TaW3 (space group Fm-3m, #225) by DFT-LDA => atomic volume 15.7 Å^3/atom
Mg2ZnPb2 (space group P2/c, #13) by PET-OMAD-S (machine-learned potential) (remark: doubtful: it relaxed to a cell whose proportions differ from the given one's by over 8%) => atomic volume 24.9 Å^3/atom
BeGd2Ge3 (space group Fmmm) by PBE+U => atomic volume 19.8 Å^3/atom
Hf4ZrCN4 (space group Imm2, #44) by r²SCAN => atomic volume 11.8 Å^3/atom
rorisite (CaFCl) by GGA-PBE => atomic volume 17.5 Å^3/atom [observed: volume 17.23 Å³/atom (diffraction)]
SnGe2S3 (space group I4/mmm, #139) by GGA-PBE => atomic volume 21.9 Å^3/atom
Pb3SiSe (space group P3m1) by PET-OMat-S (machine-learned potential) => atomic volume 31.0 Å^3/atom
ordered AgCl0.5Br0.5 (space group R-3m, #166), (0001) plane strained biaxially by +1.5% by revPBE+D3(BJ) => atomic volume 22.2 Å^3/atom
Cd2Sc2O5 (space group P-3m1, #164), at 4 gigapascals by rev-vdW-DF2 => atomic volume 12.4 Å^3/atom
tetragonal Mo2B (space group I4/mcm) by SevenNet-l3i5 (machine-learned potential) => atomic volume 12.3 Å^3/atom [observed: volume 12.15 Å³/atom (diffraction)]
Cd5Se2Te3 (space group Cm) by GGA-PBEsol => atomic volume 31.7 Å^3/atom
PbZn2PBi (space group P4mm) by PET-OMAD-S (machine-learned potential) => atomic volume 24.7 Å^3/atom
TeSi3O8 (space group C2, #5) by MACE-MPA-0 (machine-learned potential) => atomic volume 16.4 Å^3/atom
Ta4CrC5 (space group R-3m) by SevenNet-l3i5 (machine-learned potential) => atomic volume 10.8 Å^3/atom
Hf3Zr3Al6C10 (space group P3m1), +1.5% biaxial strain in the (11-20) plane by r²SCAN => atomic volume 12.3 Å^3/atom
Nb3TiO8 (space group C2/m) by GGA-PBE => atomic volume 11.7 Å^3/atom